DFT results

Formula & Space group & Case & Theory & Mean atomic volume [Å3/atom] & experimental value \\
\hline
body-centered cubic Mo & - & uniaxial strain ∥ [111]: +3% & DFT (PBEsol) & 15 & unstrained Mo (Im-3m): volume = 15.59 Å³/atom (diffraction) \\
AlBN$_2$ & P$\bar{4}$m2, No. 115 & - & PBE+D3(BJ) & 8 & - \\
Ca$_4$Se$_3$O & Pm$\bar{3}$m, No. 221 & - & PET-OMAD-S (machine-learned potential) & 23 & - \\
rock-salt NaF & Fm$\bar{3}$m, No. 225 & - & DFT (PBEsol) & 12 & volume = 12.44 Å³/atom (303 K, diffraction) \\